Crystal & Space group & System & Functional & Remark & Result & expt. \\
\hline
Bi3Mn6Se2S & #12 & - & r2SCAN & not the ground state & volume 21.8 Å³/atom & - \\
MgRb2I4 & #139 & with the lattice vectors of Cs2MgI4 & HSE06 & - & computed smallest direct gap 3.700 eV & - \\
WHf4 & #87 & - & HSE06 & - & volume 21.4 Å³/atom & - \\
In4GaP4Bi & Imm2 & - & r2SCAN+SOC & - & density of states within about 0.2 eV of the Fermi level 0.024 states/eV per atom & - \\
AlGa4P2As3 & #160 & - & SevenNet-0 (machine-learned potential) & - & formation energy -0.42 eV/atom & - \\
MnSi (manganese monosilicide) & #221 & - & PBEsol+DMFT & - & largest lasting moment of a d shell in the paramagnet 0.397 μB; largest instantaneous moment of a d shell 1.853 μB; mass enhancement of the quasiparticles 1.441 & - \\
Hg2Au2Ba3As4 & #164 & - & TPSS & doubtful: it includes the strain energy of another functional's geometry & formation energy -0.73 eV/atom & - \\
Zn2LaGe2 & #164 & - & PBEsol & - & formation energy -0.39 eV/atom & - \\
HfNb5 & #12 & ε_[100] = -0.5%, uniaxial & SOGGA11 & - & computed band gap 0.00 eV & - \\
CuTa & #62 & - & LDA & doubtful: it includes the strain energy of another functional's geometry & formation energy 0.22 eV/atom & - \\
NiB & I41/amd & - & optB88-vdW & - & volume 8.1 Å³/atom & NiB (Cmcm): volume = 8.02 Å³/atom (diffraction) \\
ordered Mg0.5Cd0.5O & #59 & - & r2SCAN & without LO-TO splitting & highest zone-center phonon 526 cm-1 & - \\
Al2PtRu & #123 & - & RPA@r2SCAN & - & energy of mixing from RuAl and PtAl in the Pm-3m structure -173.8 meV/atom & - \\
Bi2STeSe & P2/m & - & SOGGA11-X & - & computed smallest direct gap 2.091 eV & - \\
CuAgLaY & #216 & - & PBEsol & - & lowest optical phonon at the zone centre (negative if imaginary) 60.50 cm⁻¹ & - \\
RuSi2 & I4/mcm & on the lattice of CoSi2 & r2SCAN & - & mean distance to the nearest neighbour 2.325 Å; mean distance from the Ru site to its 10 nearest neighbours 2.397 Å & - \\
CaPd2AsP3 & Imm2 & +1.2% biaxial strain in the (001) plane & PET-OMat-S (machine-learned potential) & - & volume 20.5 Å³/atom & - \\
NbW3Si8 & Pmmm & - & SCAN & - & volume 13.6 Å³/atom & - \\
Mo2Ti3Nb4 & #164 & - & PET-OMAD-S (machine-learned potential) & - & shear modulus (Hill average) 31.80 GPa; Young's modulus (Hill average) 89.10 GPa; elastic constant C11 189.2 GPa; elastic constant C12 127.5 GPa; elastic constant C13 131.6 GPa; elastic constant C33 191.7 GPa & - \\
SnIn2Ni2Sb & #115 & - & HSE06 & - & formation energy -0.21 eV/atom & - \\
RbTaO3 (rubidium tantalate) & #148 & - & TASK & - & electron effective mass 2.99 m_e & - \\
NiIn2SnBi & P3m1 & - & HSE06 & - & computed band gap 0.00 eV & - \\
Lu3GeS2 & P-3m1 & - & PBEsol & - & bulk modulus 87 GPa & - \\
TiHf2SiC4 & #156 & - & r2SCAN & - & hole mass (harmonic mean over directions) 3.031 m_e & - \\
MgSr3N & #221 & - & r2SCAN+D3(BJ) & - & formation energy -0.40 eV/atom & - \\
ordered Si0.5Ge0.25Sn0.25 & #25 & - & PBEsol & without LO-TO splitting & highest zone-center phonon 444 cm-1 & - \\
gamma-gallium selenide & - & - & HSE06+D3(BJ) & - & computed band gap 1.85 eV & band gap = 2.0 eV \\
hcp Ba & P63/mmc & - & PBEsol & without LO-TO splitting & highest zone-center phonon 75 cm-1 & - \\
V3HfP2 & #107 & (110)-plane biaxial strain: -1.5% & HISS & - & volume 13.3 Å³/atom & - \\
wurtzite ZnS & P63mc & +4.5% shear strain between [1-100] and [0001] & r2SCAN & without LO-TO splitting & highest zone-center phonon 339 cm-1 & unstrained ZnS (F-43m): highest zone-centre phonon = 277 cm⁻¹ (Raman scattering at room temperature) \\
InScAg2S4 & #82 & under +3.6% shear between [001] and [100] & HSE06 & - & computed smallest direct gap 2.673 eV & - \\
Cd2GeSiN4 & #82 & - & r2SCAN & - & volume 12.4 Å³/atom & - \\